DFT results

Experiment gives Bi2Te3 (R-3m) a volume of 33.87 Å³/atom (diffraction).
Q: What does r2SCAN+rVV10 give for Bi2Te3 (R-3m)?
A: The volume is 35.1 Å³/atom.

Q: What does WC give for SrCa2PbO (P4/mmm)?
A: The volume is 23.8 Å³/atom.

Q: What does r2SCAN meta-GGA give for Ag4Zn2Si2S7O (P1)?
A: The volume is 20.1 Å³/atom.

When Ti3Al (P63/mmc) is measured, the volume is 16.72 Å³/atom (300 K, diffraction).
Q: What does SevenNet-l3i5 (machine-learned potential) give for α2-trititanium aluminide?
A: The volume is 16.7 Å³/atom.